Calculated properties

According to r²SCAN, Zr₂Mn₃Cu (space group R-3m) has a V/N of 16.6 A^3/atom.
According to r²SCAN, YMnAl (space group P4122) has a V/N of 20.0 A^3/atom.
According to r2SCAN+D4, WO2(TeO3) (space group P-1) has a V/N of 13.8 A^3/atom.
According to GGA-PBE, LaCoSi (space group P4/nmm) has a V/N of 20.1 A^3/atom.
At the GGA-PBE level, ScFeCo (space group Imma) shows a V/N of 14.1 A^3/atom.
At the r2SCAN+rVV10 level, Al₃SbO₆ (space group P-3) shows a V/N of 11.1 A^3/atom.
At the r2SCAN+rVV10 level, caesium copper trichloride (space group I4/mmm) shows a V/N of 25.1 A^3/atom. As measured, CsCuCl3 (P6122) has a volume of 26.94 Å³/atom (diffraction).
According to r²SCAN, BaNi₃O₆ (space group C2/m) has a V/N of 13.0 A^3/atom.
At the GGA-PBE level, copper antimony disulphide (space group Pnma) shows a V/N of 23.6 A^3/atom. Measurements on CuSbS2 (Pnma) find a volume of 20.70 Å³/atom (diffraction).
According to GGA-PBE, Ca₂YTaO₆ (space group P2₁/c) has a V/N of 13.3 A^3/atom.
At the r²SCAN level, KCr(CO₃)₂ (space group R-3) shows a V/N of 11.9 A^3/atom.
According to r2SCAN+rVV10, LiFeCl₃ (space group Amm2) has a V/N of 19.7 A^3/atom.
At the HSE level, rubidium iron molybdate (space group P-3m1) shows a V/N of 18.1 A^3/atom.
At the r²SCAN level, Cs₄Pb₅ (space group I4) shows a V/N of 52.1 A^3/atom.
At the r²SCAN level, Cs2CdHfO4 (space group P2/m) shows a V/N of 17.4 A^3/atom.
At the r²SCAN level, CdCrO3(SO4) (space group P-1) shows a V/N of 15.4 A^3/atom.
According to r2SCAN+rVV10, zinc-blende cadmium(II) selenide (ISPIN = 1) has a V/N of 28.4 A^3/atom. In the lab, CdSe (P63mc) shows a volume of 28.05 Å³/atom (diffraction).
At the GGA-PBE level, half-Heusler MnPdTe shows a V/N of 21.1 A^3/atom.
According to HSEsol, Si₂P₂S (space group Cmc2₁) has a V/N of 19.6 A^3/atom.
At the r²SCAN level, Rb4Li2Pr4Bi5 (space group P-3m1) shows a V/N of 44.2 A^3/atom.
According to GGA-PBE, FeHf(BO₃)₂ (space group R-3) has a V/N of 10.3 A^3/atom.
At the GGA-PBE level, HoCuSi (space group P63/mmc) shows a V/N of 18.4 A^3/atom. Experimentally, HoCuSi (P63/mmc) has a volume of 18.17 Å³/atom (diffraction).
At the r2SCAN+rVV10 level, calcite-type FeBO3 (space group R-3c) shows a V/N of 8.9 A^3/atom. When it is measured, the volume is 8.95 Å³/atom (diffraction).
At the r2SCAN+U level, GdYFe2O6 (space group Pmc21) shows a V/N of 11.5 A^3/atom.
According to r²SCAN, Na₂Ni₂O₄I (space group P2/m) has a V/N of 14.7 A^3/atom.
According to r²SCAN, Mn₆Co₂N (space group I4/mmm) has a V/N of 12.2 A^3/atom.
According to HSEsol, caesium silver bismuth chloride (space group P4/mmm) has a V/N of 32.0 A^3/atom. In experiments on Cs2AgBiCl6 (Fm-3m), the volume is 31.43 Å³/atom (293 K, diffraction).
At the GGA-PBE level, K₂Y₂H₅ (space group R-3m) shows a V/N of 19.0 A^3/atom.
According to r²SCAN, Mg₂NiRh₅B₂ (space group P4/mbm) has a V/N of 12.4 A^3/atom.
According to HSE06+D3, IrPSe (space group Pbca) has a V/N of 16.0 A^3/atom.
At the r2SCAN+U level, NbMoCl₆ (space group C2) shows a V/N of 26.0 A^3/atom.
According to r2SCAN+rVV10, CsNa₅As₂ (space group P3m1) has a V/N of 29.9 A^3/atom.